Computed values

CsCuO (I4/mmm) by r²SCAN+rVV10 => shear modulus 10 GPa, Young's modulus 28 GPa
LaSbS3 (P21/c) by G₀W₀@r²SCAN (with r²SCAN's spin-orbit coupling added) => calculated least direct gap by G0W0 with spin-orbit coupling 3.04 eV, calculated excess of the least direct gap over the band gap by G0W0 with spin-orbit coupling 0.33 eV
actinium(III) iodide (AcI3) (P63/mmc) by HSE06 => calculated least direct gap 2.95 eV, calculated band gap with spin-orbit coupling 2.89 eV
Ba2PtSb2 (C2/m) by r²SCAN+rVV10 => formation energy -1.1 eV per atom
Gd2ZrO5 (Pnma) by PBEsol ΔSCF, scaled to measurement => estimated energy of Ce³⁺'s lowest 4f-5d absorption 3.19 eV
SrRh2Ga2 (Fddd) by r²SCAN => shear modulus 33 GPa, Young's modulus 89 GPa
MgCdGe2P4 (I-4) by DD-r²SCANH with spin-orbit coupling => calculated band gap 2.2 eV
MgAlCrO4 (Imma) by r²SCAN => density 4.01 g/cm³, energy above competing phases 3 meV/atom, cohesive energy 5.82 eV/atom
YRh3As2 (C2/m) by r²SCAN => bulk modulus 170 GPa
LiBaB3S6 (Cc) by HSE06 => calculated least direct gap 3.95 eV, calculated band gap with spin-orbit coupling 3.83 eV
SrCaSi (Pnma) by an optimally tuned hybrid with spin-orbit coupling => calculated band gap 0.8 eV
La2SnO5 (Pnma) by r²SCAN => formation energy -3.0 eV per atom
Y2InSe (P63/mmc) by r²SCAN+rVV10 => shear modulus 35 GPa, Young's modulus 89 GPa
Mg3ZnSe4 (Pmn21) by r²SCAN+rVV10 => binding energy of a hydrogen-like donor 57.0 meV, orbital radius of a hydrogen-like donor 17.4 Å, static permittivity that screens a point charge 7.3
AgAs2 (C2/c) by r²SCAN => shear modulus 23 GPa, Young's modulus 60 GPa
Ho3Ni6Ga2 (Im-3m) by r²SCAN => formation energy -0.6 eV per atom
stannite-type Cu2CdGeTe4, neutral V_Cu by r²SCAN+rVV10 => change of the net moment by a vacancy 0.00 μB
CaYO(BO3) (Pnma) by DD-r²SCANH with spin-orbit coupling => calculated band gap 7.7 eV
ZnSiF6 (R-3) by r²SCAN+U, scaled to measurement => energy of Mn²⁺'s emission from r2SCAN+U 2.23 eV
Mg8Cd15SiS24 (P1), (10-1) surface by r²SCAN => surface energy 0.4 J/m²
CdCN2 (R-3m) by HSE06 => calculated band gap 3.6 eV
BaSn2O3 (C2/c) by r²SCAN => volume 21 Å³ per atom
CoNi2 (Immm), interstitial Mg by r²SCAN => change of the cell's net moment with one Mg atom added -0.32 μB
baryte (barium sulphate) by HSE06 => calculated least direct gap 8.13 eV, calculated band gap with spin-orbit coupling 8.07 eV, density 4.39 g/cm³, energy above competing phases -153 meV/atom [experimental value: density = 4.473 g/cm³ (barite, single crystal, 298 K)]